Computed values

formula	space group	case	measured	method	remark	result
TaNb4CN4	P-6m2	phosphorus dopant on a nitrogen site (next to 6 Nb), 1-in-16 replacement	-	PBE	-	unit cell dimension a 2.999 Å; cell length c 14.52 Å; ⟨d⟩ from the doped site to its 6 NNs 2.363 Å; ΔV_atom/V_atom 2.424 %
pyrophanite (MnTiO3)	R-3	Nb substituting for Ti, 1 in 8	-	PBEsol	-	unit cell dimension a 5.095 Å; cell length c 14.14 Å; ⟨d⟩ from the doped site to its 6 NNs 2.009 Å; ΔV_atom/V_atom 1.040 %
Ru2NiAl3	Cmmm	-	-	PBEsol	-	unit cell dimension a 4.101 Å; cell parameter along the b axis 12.34 Å; cell length c 3.019 Å; crystal density 7.432 g/cm³; average nearest-neighbor distance ⟨dNN⟩ 2.520 Å; minimum nearest-neighbour distance 2.494 Å
ordered Bi2Se1.5Te1.5	P2/m	-	-	PBE+D3(BJ)	-	unit cell dimension a 7.380 Å; cell parameter along the b axis 4.261 Å; cell length c 10.07 Å; crystal density 7.850 g/cm³; average nearest-neighbor distance ⟨dNN⟩ 2.967 Å; lattice angle β of the conventional cell 103.6 °
α-AuTi3	Pm-3m	-	a = 4.147 Å (diffraction)	PBEsol	-	unit cell dimension a 4.017 Å; crystal density 8.723 g/cm³; average nearest-neighbor distance ⟨dNN⟩ 2.841 Å; minimum nearest-neighbour distance 2.841 Å
MnFeTi2O6	R3	-	-	PBEsol	not the ground state	unit cell dimension a 5.068 Å; cell length c 13.88 Å
ordered Mg0.4Zn0.6O	R-3m	copper dopant on a zinc site (site 1 of 2), with 16.7% copper	-	PBE	-	unit cell dimension a 3.035 Å; cell length c 37.30 Å; ⟨d⟩ from the doped site to its 6 NNs 2.270 Å; ΔV_atom/V_atom 0.278 %
ordered Sn0.5Ge0.5	R-3m	-	-	PBE	-	unit cell dimension a 4.386 Å; cell length c 21.77 Å; crystal density 5.256 g/cm³; average nearest-neighbor distance ⟨dNN⟩ 2.658 Å; shortest distance between non-H atoms 2.632 Å
Nb2AlC MAX phase	-	-	a = 3.107, c = 13.888 Å (X-ray diffraction), density 6.34 g/cm³ (polycrystal)	PBEsol	-	unit cell dimension a 3.087 Å; cell length c 13.84 Å; crystal density 6.537 g/cm³; average nearest-neighbor distance ⟨dNN⟩ 2.338 Å; minimum nearest-neighbour distance 2.166 Å
Ba2N	R-3m	-	a = 4.029, c = 22.425 Å (293 K)	PBEsol	-	unit cell dimension a 3.941 Å; cell length c 22.47 Å; crystal density 4.758 g/cm³; average nearest-neighbor distance ⟨dNN⟩ 2.717 Å; minimum nearest-neighbour distance 2.717 Å
BaH2	Fm-3m	K substituting for Ba, 1 in 16	-	PBEsol	-	unit cell dimension a 6.281 Å; ⟨d⟩ from the doped site to its 8 NNs 2.873 Å; ΔV_atom/V_atom 0.400 %
TiMoSi	Ima2	-	-	r2SCAN	-	unit cell dimension a 4.950 Å; cell parameter along the b axis 6.018 Å; cell length c 5.956 Å
ordered In0.5Ga0.5S	P-6m2	cadmium dopant on an indium site, 1-in-8 replacement	-	PBE+D3(BJ)	-	unit cell dimension a 3.747 Å; cell length c 15.43 Å; ⟨d⟩ from the doped site to its 4 NNs 2.576 Å; ΔV_atom/V_atom -1.247 %
GaAlN2	P3m1	Sn substituting for Ga (site 1 of 2), 25% Sn	-	LDA	-	unit cell dimension a 3.148 Å; cell length c 10.47 Å; ⟨d⟩ from the doped site to its 4 NNs 2.170 Å; ΔV_atom/V_atom 5.094 %
Bi2O2Te	I4/mmm	-	a = 3.98, c = 12.7 Å (tetragonal layered)	PBEsol	-	unit cell dimension a 3.972 Å; cell length c 12.63 Å; crystal density 9.626 g/cm³; average nearest-neighbor distance ⟨dNN⟩ 2.552 Å; minimum nearest-neighbour distance 2.339 Å
zinc-blende ZnS	F-43m	chlorine dopant on a sulfur site, 1-in-16 replacement	-	PBEsol	-	unit cell dimension a 5.402 Å; ⟨d⟩ from the doped site to its 4 NNs 2.542 Å; ΔV_atom/V_atom 2.485 %
GdPd3	Pm-3m	-	a = 4.085 Å (304 K, X-ray diffraction)	PBEsol	-	unit cell dimension a 4.075 Å; crystal density 11.70 g/cm³; average nearest-neighbor distance ⟨dNN⟩ 2.881 Å; minimum nearest-neighbour distance 2.881 Å
WO3	Cmcm	F substituting for O (next to 2 W), 4.17% F	-	PBE	-	unit cell dimension a 5.407 Å; cell parameter along the b axis 5.415 Å; cell length c 7.740 Å; ⟨d⟩ from the doped site to its 2 NNs 2.082 Å; ΔV_atom/V_atom -1.489 %
Si2CGe	Pmn21	-	-	PBE	-	unit cell dimension a 3.442 Å; cell parameter along the b axis 7.190 Å; cell length c 4.916 Å; crystal density 3.844 g/cm³; average nearest-neighbor distance ⟨dNN⟩ 2.031 Å; minimum nearest-neighbour distance 1.923 Å
ordered Sb2Se1.5Te1.5	C2/m	-	-	rev-vdW-DF2	-	unit cell dimension a 19.81 Å; cell parameter along the b axis 4.189 Å; cell length c 7.258 Å; crystal density 6.143 g/cm³; average nearest-neighbor distance ⟨dNN⟩ 2.914 Å; lattice angle β of the conventional cell 96.62 °
ordered Ga0.2Al0.8Sb	Cm	-	-	PBEsol	-	unit cell dimension a 7.539 Å; cell parameter along the b axis 21.77 Å; cell length c 4.353 Å
eta-AuSn4	Ccce	-	a = 6.516 Å (298 K, Bond X-ray diffractometry, on the paper's own axes); AuSn4 (η, PtSn4 type, Aea2): density 9.2 g/cm³	PBE	-	unit cell dimension a 6.610 Å; cell parameter along the b axis 11.98 Å; cell length c 6.660 Å; crystal density 8.464 g/cm³; average nearest-neighbor distance ⟨dNN⟩ 2.913 Å; minimum nearest-neighbour distance 2.913 Å
ZrO2	Pnma	-	-	PBEsol	-	unit cell dimension a 7.647 Å; cell parameter along the b axis 3.428 Å; cell length c 5.398 Å
monoclinic HfO2	P21/c	scandium dopant on a hafnium site, 1-in-8 replacement	-	r2SCAN	-	unit cell dimension a 5.138 Å; cell parameter along the b axis 5.144 Å; cell length c 5.263 Å; ⟨d⟩ from the doped site to its 7 NNs 2.177 Å; ΔV_atom/V_atom 0.344 %